{"compound": "V2AuC", "space_group": "R-3m", "method": "r²SCAN+SOC", "density of states N(E) averaged over approximately E_F ± 0.2 eV [states/eV per atom]": 0.584, "average band velocity magnitude at E_F [10⁵ m/s]": 3.471}
{"compound": "NaSc2BiO6", "space_group": "R3", "system": "pressurized to 8 GPa", "method": "vdW-DF-cx", "V/N [Å³/atom]": 12.2}
{"compound": "BaCu2P2", "space_group": "I4/mmm", "method": "PET-OMAD-S (machine-learned potential)", "incompressibility [GPa]": 67}
{"compound": "BaPdSiGe2", "space_group": "I4mm", "system": "under biaxial strain of +1% in the (100) plane", "method": "MS0", "V/N [Å³/atom]": 21.0}
{"compound": "33R-carborundum", "system": "under biaxial strain of +1.5% in the (0001) plane", "method": "PBEsol", "V/N [Å³/atom]": 10.6, "lab value": "unstrained SiC (P3m1): volume 10.34 Å³/atom (diffraction)"}
{"compound": "NaGeN", "space_group": "P63mc", "method": "r2SCAN", "density [g/cm3]": 4.306, "mean NN distance [Å]": 2.150, "unit cell dimension a [Å]": 3.072, "c [Å]": 10.35, "mean distance d_avg of the 3 nearest atoms from the N site [Å]": 1.999}
{"compound": "molybdenum diphosphide", "space_group": "C2/m", "system": "under biaxial strain of -3% in the (001) plane", "method": "r2SCAN", "remark": "without LO-TO splitting", "top zone-centre optical mode [cm^-1]": 510}
{"compound": "Ca2BiSb2", "space_group": "Immm", "system": "under biaxial strain of -1.2% in the (100) plane", "method": "HSE06", "density of states N(E) averaged over approximately E_F ± 0.2 eV [states/eV per atom]": 0.337, "strain energy per atom [meV/atom]": 1.968, "mean biaxial stress (tension positive) [GPa]": -0.827}
{"compound": "SbGeSi6", "space_group": "R3", "method": "vdW-DF", "density of states N(E) averaged over approximately E_F ± 0.2 eV [states/eV per atom]": 0.318}
{"compound": "LaScO3", "space_group": "P63/mmc", "method": "LDA", "V/N [Å³/atom]": 14.5, "lab value": "LaScO3 (Pnma): volume 13.31 Å³/atom (diffraction)"}
{"compound": "LiZn2ScO4", "space_group": "I-42m", "method": "r²SCAN+D3(BJ)", "directional harmonic mean hole mass ⟨1/m_h*⟩⁻¹ [m0]": 2.685}
{"compound": "Be3MgSeTe3", "space_group": "R3m", "system": "uniaxially strained by -0.8% along [0001]", "method": "HSE06", "V/N [Å³/atom]": 23.4}
{"compound": "Mo2TeSe3", "space_group": "C2/m", "method": "r²SCAN+D3(BJ)", "average distance from Te to its 3 nearest neighbors [Å]": 2.702}
{"compound": "β-Si3N4", "space_group": "P63/m", "system": "+1% uniaxial strain along [0001]", "method": "PBEsol", "remark": "without LO-TO splitting", "top zone-centre optical mode [cm^-1]": 1031, "lab value": "unstrained Si3N4 (P63/m): highest zone-centre phonon 1047 cm⁻¹ (Raman)"}
{"compound": "trilithium antimonide", "space_group": "Pm-3n", "method": "r2SCAN", "V/N [Å³/atom]": 17.9, "lab value": "Li3Sb (Fm-3m): volume 17.75 Å³/atom (diffraction)"}
{"compound": "In2GaP3", "space_group": "P3m1", "method": "vdW-DF2", "V/N [Å³/atom]": 26.5}
{"compound": "beryllium monoxide", "space_group": "Pm-3n", "method": "r2SCAN", "V/N [Å³/atom]": 8.4, "lab value": "BeO (P63mc): volume 6.90 Å³/atom (diffraction)"}
{"compound": "B2Al3P3Sb2", "space_group": "R3m", "method": "r²SCAN+rVV10+SOC", "remark": "doubtful: it includes the strain energy of another functional's geometry", "ΔE_f [eV per atom]": -0.08}
{"compound": "Bi2LuO4F", "space_group": "C2/m", "method": "PBEsol", "computed band gap [eV]": 2.19}
{"compound": "Ba3STe2", "space_group": "P-3m1", "method": "PBEsol", "incompressibility [GPa]": 36}
{"compound": "Rb2LuGaBrCl5", "space_group": "P1", "method": "r2SCAN", "directional harmonic mean hole mass ⟨1/m_h*⟩⁻¹ [m0]": 0.832, "Hill shear modulus [GPa]": 3.83, "Young's modulus (Voigt–Reuss–Hill average) [GPa]": 10.74, "highest Gamma-point phonon wavenumber of the calculated cell [cm^-1]": 269.5, "ν (Hill average)": 0.403, "polycrystalline longitudinal sound velocity [km s⁻¹]": 2.600}
{"compound": "SrCd4Se2S3", "space_group": "Immm", "method": "r2SCAN", "min. optical phonon freq. at Γ (imag. as negative) [cm^-1]": -76.20}
{"compound": "Ru2GaAl", "space_group": "P4/mmm", "method": "r2SCAN", "V/N [Å³/atom]": 13.4}
{"compound": "Mg2SeTe", "space_group": "R3m", "method": "PBEsol", "min. optical phonon freq. at Γ (imag. as negative) [cm^-1]": 44.12, "direction-averaged lattice contribution to the thermal conductivity at 300 K [W/m·K]": 9.076, "lattice contribution to the thermal conductivity normal to the c axis at 300 K [W/m·K]": 9.819, "lattice thermal conductivity in the c direction at 300 K [W/m·K]": 7.589, "Tr(κ_L)/3 at 300 K with zero isotopic mass variance [W/m·K]": 9.447}